{"formula": "C10F8", "sg": "P21/c", "xc": "PBEsol+D3(BJ)", "remark": "doubtful: it includes the strain energy of another functional's geometry", "formation energy [eV per atom]": -0.74}
{"formula": "AlCuZr", "sg": "Imma", "xc": "EAM (force field)", "shear modulus (Hill average) [GPa]": 33.23, "Young's modulus (Hill average) [GPa]": 90.31, "Poisson's ratio (Hill average)": 0.359, "longitudinal speed of sound in a polycrystal [km/s]": 4.964, "transverse speed of sound in a polycrystal [km/s]": 2.329, "elastic Debye temperature [K]": 307.1}
{"formula": "MgP2Pb", "sg": "I-42d", "case": "+2.4% uniaxial strain along [001], other dimensions held", "xc": "DFT (r2SCAN)", "hole mass (harmonic mean over directions) [m_e]": 0.201, "median energy of the optical transitions [eV]": 2.938, "energy relative to the unstrained cell [meV/atom]": 3.542, "uniaxial stress, positive in tension [GPa]": 1.810}
{"formula": "SSc2Te2", "sg": "R-3m", "xc": "DFT (LDA)", "density of states within about 0.2 eV of the Fermi level [states/eV per atom]": 0.120}
{"formula": "CuDyPb", "sg": "P4/nmm", "xc": "PET-OMat-S (machine-learned potential)", "volume [Å³ per atom]": 26.0}
{"formula": "AgLiNi2Sc4", "sg": "R-3m", "xc": "BEEF-vdW", "density of states within about 0.2 eV of the Fermi level [states/eV per atom]": 0.771}
{"formula": "HfNi4S4", "sg": "I-42m", "xc": "DFT (r2SCAN)", "density of states within about 0.2 eV of the Fermi level [states/eV per atom]": 0.836, "shear modulus (Hill average) [GPa]": 28.95, "Young's modulus (Hill average) [GPa]": 79.84, "elastic constant C11 [GPa]": 149.9, "elastic constant C12 [GPa]": 82.40, "elastic constant C13 [GPa]": 95.34}
{"formula": "Ga2InAs2Sb", "sg": "P3m1", "xc": "DFT (PBEsol)", "remark": "doubtful: differences from other cells or methods may come from unequal k-meshes, smearings or other settings", "elastic constant C44 [GPa]": 25.13}
{"formula": "AuBaP", "sg": "P-6m2", "case": "+1% uniaxial strain along [0001]", "xc": "DFT (r2SCAN)", "mean transverse strain [%]": -0.202}
{"formula": "CFe6N2", "sg": "P-31m", "xc": "DFT (PBEsol)", "lattice constant a [Å]": 4.684, "lattice constant c [Å]": 4.289, "density [g/cm³]": 7.642, "mean distance to the nearest neighbour [Å]": 1.891, "shortest distance from N to its first shell of neighbours [Å]": 1.890, "longest distance from N to its first shell of neighbours [Å]": 1.890}
{"formula": "Au3Li7", "sg": "C2/m", "xc": "DFT (r2SCAN)", "formation energy [eV per atom]": -0.41}
{"formula": "S5Sn3Te", "sg": "P3m1", "xc": "hybrid DFT (HSE06)", "density of states within about 0.2 eV of the Fermi level [states/eV per atom]": 0.104}
{"formula": "21H-SiC", "sg": "P3m1", "observed": "SiC (3C, F-43m): smallest direct gap = 6.0 eV (298 K)", "xc": "DD-RSH-CAM", "calculated smallest direct gap [eV]": 4.001}
{"formula": "MgSSeZn", "sg": "Pm", "case": "-0.8% biaxial strain in the (001) plane", "xc": "DD-r2SCANH", "calculated band gap [eV]": 3.73}
{"formula": "1T-hafnium(IV) selenide", "sg": "P-3m1", "observed": "smallest direct gap = 2.02 eV (1T, reflectivity)", "xc": "optB88-vdW", "calculated smallest direct gap [eV]": 1.538}
{"formula": "CN5O2Rb", "sg": "Cc", "xc": "DFT (LDA)", "remark": "doubtful: it includes the strain energy of another functional's geometry", "formation energy [eV per atom]": -0.55}
{"formula": "ZrS3", "sg": "P21/m", "case": "-2.25% uniaxial strain along [001]", "xc": "r2SCAN+rVV10", "electron effective mass [electron masses]": 0.77}
{"formula": "IrSb", "sg": "F-43m", "xc": "DFT (LDA)", "formation energy [eV per atom]": 0.34}
{"formula": "AlAs5Ga4", "sg": "I-4", "xc": "MACE-MPA-0 (machine-learned potential)", "shear modulus (Hill average) [GPa]": 33.78, "Young's modulus (Hill average) [GPa]": 87.01, "Poisson's ratio (Hill average)": 0.288, "Vickers hardness (empirical estimate) [GPa]": 5.100, "longitudinal speed of sound in a polycrystal [km/s]": 4.866, "transverse speed of sound in a polycrystal [km/s]": 2.655}
{"formula": "KGaPbS4", "sg": "I-4", "case": "on the lattice of KGaSnS4", "xc": "hybrid DFT (HSE06)", "calculated band gap [eV]": 2.87}
{"formula": "BaNiTe2O8", "sg": "R-3", "xc": "DFT (PBEsol)", "magnetic moment [μB per atom]": 0.17}
{"formula": "AuCdY4Zn2", "sg": "Pmm2", "case": "+2.25% biaxial strain in the (100) plane, other dimensions held", "xc": "vdW-DF-cx", "density of states within about 0.2 eV of the Fermi level [states/eV per atom]": 0.918}
{"formula": "RuMo2SiN2", "sg": "P4mm", "xc": "AM05", "density of states within about 0.2 eV of the Fermi level [states/eV per atom]": 0.812}
{"formula": "Cd2La5Sn", "sg": "I4/mcm", "xc": "hybrid DFT (HSE06)", "volume [Å³ per atom]": 32.8}